First-principles data

Q: What does PBE0@PBE give for tetragonal TlInClBr (P4mm)?
A: The theoretical bandgap energy is 3.02 eV.

Q: What does PBE0@PBE give for Mg3SSeTe (P3m1)?
A: The theoretical bandgap energy is 2.89 eV.

Task: estimate the WC result for the trigonal AgBiAsI(11$\bar{2}$0) surface (P3m1) (6.4 Å film).
Answer: theoretical bandgap energy 0.00 eV

Task: estimate the HSE06@PBE result for the orthorhombic NaSi$_2$N$_3$(110) surface (Cmc2$_1$) (9.5 Å film).
Answer: theoretical bandgap energy 4.29 eV

Task: estimate the r2SCAN result for a two-dimensional crystal of InGa$_2$Al$_3$Te$_6$.
Answer: theoretical bandgap energy 2.07 eV

Task: estimate the PBEsol+D3 result for Al5Ga3B2As10 (R3m) (remark: doubtful: the gap is so narrow that the bands may be crossed or inverted).
Answer: theoretical bandgap energy 0.05 eV

Task: estimate the GLLB-SC result for monoclinic ordered Sb$_2$S$_{1.5}$Se$_{1.5}$ (Pm).
Answer: theoretical bandgap energy 1.68 eV
As measured, Sb2S1.5Se1.5 (alloy, Pnma) has a band gap of 1.33 eV (nanostructure, optical absorption).

Task: estimate the HSE06@PBE result for monoclinic silver carbonate.
Answer: theoretical bandgap energy 1.80 eV
Measurements on Ag2CO3 (P21/m) find a band gap of 2.5 eV (monoclinic).